DFT results

K₂HTiF₇ in P2₁/m, monoclinic
functional: hybrid DFT (HSE06)
a-axis length: 6.159 Å
b: 6.028 Å
cell parameter along the c axis: 9.237 Å

alpha-B in R3̄m, rhombohedral, Se on a lattice site (7-fold site), 1 of 48 replaced
functional: DFT (r2SCAN)
a-axis length: 4.972 Å
cell parameter along the c axis: 12.53 Å
average distance from the dopant site to its 7 nearest neighbors: 2.157 Å
lattice volume change on a per-atom basis: 4.545 %

Sc2SbTe in R3m
functional: DFT (r2SCAN)
a-axis length: 4.092 Å
cell parameter along the c axis: 21.41 Å

GeBi₄Te₇ in P3̄m1, trigonal, substitutional Au on the Bi site (site 2 of 2), 1 of 12 replaced
functional: r²SCAN+rVV10
a-axis length: 4.351 Å
cell parameter along the c axis: 24.34 Å
lattice volume change on a per-atom basis: -1.220 %

pyrite-type MgO₂
functional: DFT (r2SCAN)
a-axis length: 4.834 Å
expt.: MgO2 (Pa-3): a = 4.839 Å (nanostructure, powder XRD matched to a JCPDF card)

Ga3Al5As7Sb in Cm, Sn substituting for Ga (site 2 of 3), 1 in 6
functional: DFT (r2SCAN)
a-axis length: 13.49 Å
b: 4.115 Å
cell parameter along the c axis: 14.09 Å
average distance from the dopant site to its 4 nearest neighbors: 2.657 Å
lattice volume change on a per-atom basis: 2.038 %

Ba₃AlSb₂O₉ in P3̄m1, trigonal, substitutional S on the O site (next to 2 Sb), 1 of 18 replaced
functional: DFT (r2SCAN)
a-axis length: 5.809 Å
cell parameter along the c axis: 7.181 Å
average distance from the dopant site to its 2 nearest neighbors: 2.397 Å
lattice volume change on a per-atom basis: 4.096 %

Mg2SeI2, Te substituting for Se in a sheet, 1 in 9
functional: DFT (r2SCAN)
a-axis length: 4.059 Å
distance between the outermost atomic planes: 6.598 Å
average distance from the dopant site to its 6 nearest neighbors: 2.917 Å
change in the in-plane area per atom: 0.891 %